We ran DFT-HSE06 on a sheet of Bi₂SbAsSe₃Te₃ (remark: doubtful) and found that its conduction band minimum below the vacuum level is 4.63 eV.
When Ba₂Ni₅Ge₄ (space group C2/m, no. 12) (-1.6% biaxial strain in the (010) plane) is calculated with PET-OMat-S (machine-learned potential), the average volume per atom is 19.0 Å³ per atom.
When beta-SiC (+2% biaxial strain in the (111) plane, other dimensions held) is calculated with DFT-HSE06, the theoretical energy gap is 2.28 eV. When unstrained SiC (F-43m) is measured, the band gap is 2.3 eV.
When CoNi₃Si₈ (space group Pmmm, no. 47) (+1.5% biaxial strain in the (001) plane) is calculated with DFT-r2SCAN (remark: doubtful), the strain energy is 5.969 meV atom⁻¹.
When bcc In is calculated with DFT-PBE, the average volume per atom is 27.8 Å³ per atom. In experiments on In (I4/mmm), the volume is 25.49 Å³/atom (diffraction).
When CuAlCr₄S₈ (space group F-43m, no. 216) (+2% biaxial strain in the (111) plane, other dimensions held) is calculated with DFT-PBEsol, the average nearest-neighbor distance is 2.321 Å, the d_min(Al–first shell) is 2.295 Å and the maximum first-shell bond length around aluminum is 2.310 Å.
We ran RPBE on Mn₂AuZn (space group P4/mmm, no. 123) (-2.25% uniaxial strain along [001]) and found that its magnetization M is 0.00 μ_B/atom.
We ran WC on a sheet of MoReS4 (+1% biaxial strain in its plane) and found that its work function φ is 4.49 eV.